CrC6O6 (Pnma): calculated and measured properties

Volume
- calculated, r2SCANh: 15.51 Å³/atom
- calculated, rVV10: 14.66 Å³/atom
- calculated, HSE06: 19.03 Å³/atom
- calculated, PBE0: 19.07 Å³/atom
- calculated, BEEF-vdW: 16.29 Å³/atom
- calculated, vdW-DF-cx: 16.05 Å³/atom
- calculated, PBEsol: 18.34 Å³/atom
- calculated, r2SCAN: 15.49 Å³/atom
- calculated, PBE+U: 19.81 Å³/atom
- calculated, LAK: 14.28 Å³/atom
- calculated, LDA: 13.53 Å³/atom
- calculated, HSEsol: 17.73 Å³/atom
- calculated, PBE: 19.58 Å³/atom
- calculated, MS2: 16.83 Å³/atom
- measured: 14.88 Å³/atom (11 K, diffraction)
- measured: 15.90 Å³/atom (diffraction)